DFT results

compound & symmetry & system & functional & remark & result & measured \\
\hline
tetragonal ErPO$_{4}$ & - & - & vdW-DF3-opt2 & without LO-TO splitting & highest-frequency Γ mode without LO–TO splitting 1035 cm^-1 & highest zone-centre phonon = 1060 cm⁻¹ (single crystal, 295 K, polarised Raman scattering) \\
EuMg2Sb2 & P-3m1 & - & r2SCAN+rVV10, corrected for spin-orbit coupling & - & ΔH$_{f}$ -0.91 eV per atom & - \\
berndtite (SnS$_{2}$) & P$\bar{3}$m1 & - & DFT-PBEsol & - & cell length c 6.072 Å & a = 3.65, c = 5.9 Å (1T layered) \\
B4 ZnO & - & - & r2SCAN+rVV10 & - & rigidity modulus μ of the isotropic aggregate 40.1 GPa; Young's modulus (isotropic average) 111 GPa; Poisson's ratio (polycrystalline average) 0.380; elastic stiffness constant C$_{11}$ 211 GPa; elastic stiffness constant C$_{12}$ 134 GPa; elastic stiffness constant C$_{13}$ 119 GPa & shear modulus = 46.8 GPa (zincite, 298 K, isotropic average), Young's modulus = 122 GPa (hexagonal, polycrystal, 293 K), Poisson's ratio = 0.353 (wurtzite, single crystal, average computed from measured stiffnesses), C11 = 209.7 GPa (single crystal, 300 K), C12 = 121.1 GPa (zincite, single crystal, 298 K), C13 = 105.1 GPa (single crystal, 300 K) \\
Li$_{2}$MoO$_{3}$(TeO$_{3}$) & P2$_{1}$/c & with r2SCAN cell and atomic positions & G₀W₀@HSE06 & - & calculated E$_{g}$^dir 5.63 eV & - \\
rutile OsO$_{2}$ & - & - & DFT (LDA) & - & V/N 10.3 Å³/atom & volume = 10.75 Å³/atom (diffraction) \\
DyFeO$_{3}$ orthoferrite & - & - & PBE0 & of the electrons alone, at long wavelengths & refraction index 2.22; birefringence 0.0497 & size of the birefringence = 0.034 (orthorhombic perovskite, at 633 nm) \\
Tb$_{4}$GaSbS$_{9}$ & Aea2 & with r2SCAN cell and atomic positions & hybrid DFT (HSE06) & 4f levels left out & calculated energy band gap 3.12 eV & band gap = 2.44 eV (orthorhombic) \\
HoIr & Pm-3m & - & optB86b-vdW & 4f moments left out & spin magnetic moment of Ir 0.00 μ_B & - \\
Cr$_{2}$GeC MAX phase & - & - & B3LYP & - & bulk modulus 134 GPa & bulk modulus = 182 GPa (compression to 50 GPa) \\
olivine-type Cd$_{2}$GeO$_{4}$ & Pnma & - & rev-vdW-DF2 & - & ΔH$_{f}$ -1.47 eV per atom & - \\
rock-salt RbF & Fm-3m & - & r2SCAN+rVV10 & - & rigidity modulus μ of the isotropic aggregate 14.5 GPa; Young's modulus (isotropic average) 38.0 GPa; Poisson's ratio (polycrystalline average) 0.308; elastic stiffness constant C$_{11}$ 73.2 GPa; elastic stiffness constant C$_{12}$ 12.9 GPa; elastic stiffness constant C$_{13}$ 12.9 GPa & shear modulus = 12.84 GPa (rock salt, 295 K, Hill average of single-crystal constants, ultrasonic pulse), Young's modulus = 33.35 GPa (NaCl structure, polycrystal, 298 K, Voigt-Reuss-Hill average of single-crystal constants, from single-crystal elastic constants), Poisson's ratio = 0.299 (rock salt, 295 K, Hill average of single-crystal constants, ultrasonic pulse), C11 = 55.2 GPa (NaCl type, single crystal, 298 K), C12 = 12.5 GPa (rock salt, single crystal) \\
AgBiP$_{2}$Se$_{6}$ & R$\bar{3}$ & - & B3LYP & it relaxed far from the starting structure & unit cell dimension a 6.905 Å; cell length c 70.322 Å & a = 6.644, c = 39.636 Å (powder X-ray diffraction) \\
trigonal Se & P3$_{2}$21 & - & HSE06+D3 & - & V/N 25.2 Å³/atom & volume = 27.10 Å³/atom (diffraction) \\
D022 TiAl$_{3}$ & I4/mmm & - & BEEF-vdW & - & unit cell dimension a 3.839 Å; cell length c 8.599 Å & a = 3.848, c = 8.596 Å \\
cubic FeGe & - & - & r2SCAN0 & - & V/N 14.1 Å³/atom & volume = 12.89 Å³/atom (diffraction) \\
Pr$_{2}$Te$_{4}$O$_{11}$ & C2/c & - & rVV10 & 4f levels left out & calculated E$_{g}$^dir 3.29 eV & - \\
Cs$_{2}$HgSn$_{3}$Se$_{8}$ & P2$_{1}$2$_{1}$2$_{1}$ & using the r2SCAN-rVV10 relaxed structure & G₀W₀@HSE06 & - & calculated E$_{g}$^dir 2.43 eV & band gap = 1.96 eV (orthorhombic) \\
Ba & Im$\bar{3}$m & - & optB86b-vdW & - & v$_{L}$ 2.13 km/s; shear wave velocity 1.26 km/s; Debye temperature 102 K & longitudinal speed of sound = 2080 m/s (bcc, 293 K), transverse speed of sound = 1160 m/s, or 1.16 km/s (W type (bcc)), Debye temperature = 110 K (approximate value) \\
Mg$_{2}$Pb & Fm$\bar{3}$m & - & r2SCANh & - & unit cell dimension a 6.809 Å & a = 6.836 Å (300 K) \\
Heusler Co2MnSi & Fm-3m & - & revPBE+D3 & - & V/N 10.7 Å³/atom & volume = 11.09 Å³/atom (diffraction) \\
RbInS2 & C2/c & - & AM05 & - & V/N 30.2 Å³/atom & volume = 29.33 Å³/atom (diffraction) \\
1T-TiSe$_{2}$ & P$\bar{3}$m1 & - & DFT (r2SCAN) & - & bulk modulus 27 GPa & - \\
FeI$_{2}$ & P$\bar{3}$m1 & - & r2SCAN+U+rVV10 & - & ΔH$_{f}$ -0.43 eV per atom & formation enthalpy = -104.6 kJ/mol (C6, 298 K) \\